Calculated properties

crystal; symmetry; system; theory; calculated smallest direct gap [eV]; observed
trigonal LaSc3B4O12; -; -2% strain applied along the [1-100] axis; GGA-PBEsol; 4.479; -
cubic SrHfO3; Pm-3m; -; PBE0@PBE; 6.570; SrHfO3 (Pnma): band gap 6.1 eV (film, spectroscopic ellipsometry)
Ga2InN3; P63mc; -; r²SCAN; 0.795; -
InAlN2; P3m1; -2% biaxial strain in the (0001) plane; GW (G0W0@PBE); 1.624; Al0.5In0.5N (alloy, wurtzite, P63mc): optical gap 2.56 eV (film, sputtered on sapphire, degenerate n-type 10^20-10^21 cm-3, Burstein-Moss shifted)
SrCaMoWO8; I-4; ε_biax = +3% in the (001) plane, all other strains zero; HSE06@PBE; 5.590; -
GeSiO4; C2; uniaxially strained by +2.4% along [100], zero transverse strain; HSE06@PBE; 5.561; -
Tl2CsScF6; I4/m; P = 2 GPa; r2SCAN0; 6.226; -
InGaAl8As10; Cm; under biaxial strain of +2% in the (100) plane; HSE06@PBE; 1.589; -
hexagonal LiO; -; under biaxial strain of +1.5% in the (0001) plane; GW (G0W0@PBE); 5.361; unstrained LiO (P63/mmc): optical gap 3.0 eV (powder, 295 K, UV/Vis diffuse reflectance)
ScSnSbS4; -; sheet; r²SCAN; 1.167; -
In5AlP6; Pm; ε_biax = +2% in the (001) plane, all other strains zero; HSE06@PBE; 1.171; -
InF3; R-3c; -; GW (G0W0@PBE); 7.211; band gap 8.2 eV
ZrSi2N4; Pm; -; PBE0@PBE; 4.341; -
GaAlN2; R3m; -; HSE; 3.818; -
Sr2BiTaO6; Pmm2; -; r²SCAN; 2.526; -
SnSi6C7; R3m; uniaxially strained by +3% along [1-100], zero transverse strain; GFN1-xTB (tight binding); 2.498; -